compound, symmetry, system, functional, remark, conduction band minimum below the vacuum level [eV], measured
In2Al3As5, R3m, "(11-20) surface, 6.2 Å film", PBEsol, -, 4.89, -
HfSeS, #156, "freestanding sheet, 1 layer", LAK, -, 4.86, -
β-Ga2O3, C2/m, "(100) surface, 12.1 Å film", PBEsol, -, 5.16, "electron affinity = 4 eV (single crystal, (100) face, photoemission spectroscopy)"
GeSb2Te4, R3m, "sheet, 1 layer", rev-vdW-DF2, doubtful, 4.38, -
Al₂CTe, #160, "(112̄0)-oriented surface, 5.5 Å film", PBEsol, -, 4.24, -
scandium indium aluminum nitride Sc₂InAl₃N₆, #157, "(101̄0)-oriented surface, 14.8 Å film", PBE, -, 2.14, -
Sb₂Te₃, -, "freestanding sheet, under -2% of biaxial strain in its plane", PW91, -, 3.95, -
NaHFCl, #160, "(112̄0)-oriented surface, 10.2 Å film", PBE, -, 2.14, -
beta-Si₃N₄, -, "(0001)-oriented surface, 5.8 Å film", PBE+D3, -, 3.62, Si3N4 (amorphous): electron affinity = 2.1 eV
ordered Hf₀.₅Zr₀.₅O₂, #7, "(010)-oriented surface, 10.1 Å film", PBEsol, -, 3.64, -
palladium sulfide PdS₂, -, freestanding sheet, HSEsol, -, 4.14, -
lead tin bromide PbSnBr₆, #146, "freestanding sheet, 1 layer", PBE, doubtful, 5.17, -
ordered In₀.₂Ga₀.₈P₀.₂Sb₀.₈, #8, "(010)-oriented surface, 6.4 Å film", PBEsol+D3(BJ), -, 4.53, -
Al₂B₃N₅, #5, "(100)-oriented surface, 12.5 Å film", PBEsol, -, 2.18, -
gallium aluminum antimonide GaAl₂Sb₃, #156, "(112̄0)-oriented surface, 6.6 Å film", PBE+D3, -, 4.72, -
thortveitite-type Cd₂As₂O₇, #12, "(110)-oriented surface, 16.4 Å film", LAK, -, 5.10, -